## ordered Ge0.25Si0.75O2 (C2/m, #12), neutral silicon vacancy (site 1 of 2), calculated in a cell of 36 atoms
DFT (PBE) results
remark: doubtful: the moment doesn't fit the electron count, so bands are partly filled on this k-mesh
net spin magnetic moment per cell: 3.471 Bohr magnetons
max. atomic spin moment ms: 0.395 Bohr magnetons

## polar orthorhombic ZrO2
MACE-MPA-0 (machine-learned potential) results
volume: 11.8 Å^3/atom
experiment: volume = 11.28 Å³/atom (diffraction)

## Cs3OCl (Pnma)
MACE-MPA-0 (machine-learned potential) results
ΔEf: -1.48 eV/atom

## Ni4ZrAs2 (P42/mnm, #136)
LAK results
remark: doubtful: it includes the strain energy of another functional's geometry
ΔEf: -0.48 eV/atom

## antifluorite Mg2Ge
DFT (PBEsol) results
volume: 21.5 Å^3/atom

## rutile ZnF2 (P42/mnm, #136)
SevenNet-l3i5 (machine-learned potential) results
volume: 12.2 Å^3/atom
experiment: volume = 11.55 Å³/atom (diffraction)

## B2 RuSc (Pm-3m, #221), (110) face, 13.6 Å thick film
DFT (PBEsol) results
remark: doubtful: it includes the strain energy of another functional's geometry
surface energy: 2.20 J m⁻²

## Ga2InScO6 (R3, #146)
PBE0 results
remark: doubtful: it includes the strain energy of another functional's geometry
mixing energy relative to ScIn3O6 and ScGa3O6 in the R3 structure: 9.916 meV/atom